DFT results

Task: estimate the DFT-PBEsol result for B1 AlN (+3.6% shear strain between [110] and [001]).
Answer: energy difference ΔE with respect to the unstrained lattice 10.47 meV/atom and τ_shear 11.28 GPa

Q: What does Tersoff (force field) give for Si3Ge5 in P-43m, No. 215?
A: The mixing energy relative to Ge and Si in the Fd-3m structure is 7.829 meV/atom.

Task: estimate the N12 result for ZrTi2InC in P4/mmm, No. 123.
Answer: mean atomic volume 16.0 Å³/atom

Task: estimate the PET-MAD-S 1.6 (machine-learned potential) result for Pd4AuCu in P4/mmm, No. 123.
Answer: lowest zone-centre optic mode frequency (negative when imaginary) 62.54 cm^-1

Task: estimate the rev-vdW-DF2 result for Rb2AsPS4 in P1.
Answer: calculated bandgap 1.79 eV

Task: estimate the DFT-r2SCAN result for AgSbSe2S in Cmc21, No. 36.
Answer: calculated bandgap 0.00 eV

Task: estimate the PET-OMat-S (machine-learned potential) result for AlRuPdIn in F-43m, No. 216 (remark: without LO-TO splitting).
Answer: ω_max(Γ) 230 cm^-1

Task: estimate the HISS result for Lu2PtAg in P4/mmm.
Answer: calculated bandgap 0.00 eV

Q: What does DFT-r2SCAN give for Ba2Zn2AsSbF2 in P4mm, No. 99?
A: The mean atomic volume is 22.8 Å³/atom.

Q: What does DFT-PBEsol give for Ba3La2Y2O9 in R3?
A: The static dielectric constant is 25.4.

Experiment gives PdGe (Pnma) a volume of 15.75 Å³/atom (diffraction).
Task: estimate the DFT-r2SCAN result for PdGe in P213, No. 198.
Answer: mean atomic volume 15.7 Å³/atom

As measured, unstrained SrTe (Fm-3m) has a smallest direct gap of 3.6 eV (optical spectroscopy).
Task: estimate the evGW0@r2SCAN result for SrTe in P63/mmc, No. 194 (+1.2% uniaxial strain along [11-20]).
Answer: calculated smallest valence-to-conduction band gap at the same k-point 3.611 eV

Task: estimate the HSEsol result for CaIn3 in Pm-3m, No. 221.
Answer: density of states within about 0.2 eV of the Fermi energy 0.397 states/eV per atom, Voigt–Reuss–Hill shear modulus 25.19 GPa, polycrystalline Young's modulus (Hill) 63.54 GPa, elastic stiffness coefficient c11 71.24 GPa, elastic stiffness coefficient c12 30.88 GPa and elastic stiffness coefficient c44 29.22 GPa

Q: What does DFT-r2SCAN give for Ba2Al3GaO8 in P1, No. 1?
A: The effective mass of electrons is 0.45 m₀.

Q: What does DFT-HSE06 give for Ti2Ta3WC3 in P3m1, No. 156?
A: The heat of formation is -0.68 eV/atom.

Q: What does DFT (LDA) give for tetragonal GeO2 (-1% biaxial strain in the (110) plane)?
A: The energy difference ΔE with respect to the unstrained lattice is 3.912 meV/atom and the average in-plane stress (tensile positive) is -6.811 GPa.